Calculated properties

rev-vdW-DF2 predicts that tetragonal ScAgCr2O8 (space group I-4m2) (at 7.5 GPa) has a volume per atom of 12 Å3/atom.

r2SCAN predicts that tetragonal LiCu2VS4 (space group P-42m) has a volume per atom of 21 Å3/atom.

PET-OMAD-S+D3(BJ) (machine-learned potential) gives rhombohedral Zr3TiS8 (space group R-3m) (at 4 GPa) a volume per atom of 19 Å3/atom.

rSCAN predicts that trigonal CaMg5Bi4 (space group P-3m1) has a volume per atom of 29 Å3/atom.

PET-OMAD-S (machine-learned potential) gives MgCdGe2P4 (space group I-4) a volume per atom of 22 Å3/atom.

r2SCAN predicts that orthorhombic Ca2ThS4 (space group Cmmm) (-4.5% uniaxial strain along [001]) has a volume per atom of 27 Å3/atom.

SCAN+rVV10 gives Ca2CdSeO6 (space group R-3) a volume per atom of 12 Å3/atom.

HISS+SOC predicts that CsBrF6 (space group R-3m) has a volume per atom of 20 Å3/atom. Experimentally, CsBrF6 (R-3) has a volume of 17.48 Å³/atom (diffraction).

r²SCAN+rVV10 gives A15 V3Ge a volume per atom of 13 Å3/atom. Experimentally, V3Ge (Pm-3n) has a volume of 13.48 Å³/atom (diffraction).

PET-MAD-S 1.6 (machine-learned potential) predicts that A15 Mo3Sn (space group Pm-3n) (+1.6% biaxial strain in the (110) plane) has a volume per atom of 17 Å3/atom.

r²SCAN+rVV10 gives Ti10CdIn (space group C2/m) (-2% uniaxial strain along [100]) a volume per atom of 18 Å3/atom.

MACE-MPA-0 (machine-learned potential) predicts that orthorhombic BaCa3Ir2Ag2N2 (space group Fmmm) has a volume per atom of 22 Å3/atom.